DFT results

VPt [P4/mmm]
functional: r2SCAN
volume: 14.0 Å³/atom
experimental value: volume 14.08 Å³/atom (diffraction)

orthorhombic La2PtCu [No. 38], under biaxial strain of -1.2% in the (100) plane
functional: PBEsol
density of states within about 0.2 eV of the Fermi level: 0.941 states/eV per atom
mean Fermi velocity: 3.548 10⁵ m/s
energy relative to the unstrained cell: 1.762 meV/atom
mean in-plane stress, positive in tension: -0.910 GPa

ScAlN2 [P-4m2], -2% biaxial strain in the (001) plane
functional: PBEsol
remark: without LO-TO splitting
highest zone-center phonon frequency: 678 cm-1

Mg2Zn5STe6 [R3m]
functional: TM
theoretical smallest direct gap: 0.936 eV

CsHO [Cmc21], -1.5% biaxial strain in the (001) plane
functional: r²SCAN+D3(BJ)
volume: 17.9 Å³/atom

TaNbSiGe [Pmm2]
functional: PET-MAD-S 1.6 (machine-learned potential)
shear modulus (Hill average): 60.33 GPa
Young's modulus (Hill average): 161.6 GPa
Poisson's ratio (Hill average): 0.339
longitudinal speed of sound in a polycrystal: 5.100 km/s
transverse speed of sound in a polycrystal: 2.518 km/s
elastic Debye temperature: 331.6 K

BaMoSe4 [I41/a]
functional: PBEsol
formation energy: -0.77 eV/atom

NiCo4 [I4/m]
functional: r2SCAN
theoretical band gap: 0.00 eV

orthorhombic Ga3AlAsP3 [No. 25]
functional: HSE06
volume: 21.0 Å³/atom

TiRhAl6 [P4/mmm]
functional: PET-OMAD-S (machine-learned potential)
remark: without LO-TO splitting
highest zone-center phonon frequency: 354 cm-1

Ni2SnIn [P4/mmm]
functional: SCAN
formation energy: -0.03 eV/atom

tetragonal AgCuAl2S4 [No. 121]
functional: PBEsol
mean electron effective mass: 0.21 m_e

rhombohedral La4Ti3O12 [No. 148], under biaxial strain of +2.25% in the (0001) plane
functional: r2SCAN
static dielectric constant: 121.8

CaVB4 [P6/mmm], on the lattice of CaNbB4
functional: optB88-vdW
density of states within about 0.2 eV of the Fermi level: 0.439 states/eV per atom

tetragonal Sn4S5 [No. 87], under biaxial strain of +2.4% in the (110) plane
functional: r2SCAN
volume: 25.2 Å³/atom

hexagonal TiWS2Te2 [No. 187], +2% uniaxial deformation along [11-20], cell otherwise fixed
functional: r²SCAN+rVV10
mean distance to the nearest neighbour: 2.595 Å
shortest distance from Te to its first shell of neighbours: 2.709 Å
longest distance from Te to its first shell of neighbours: 2.720 Å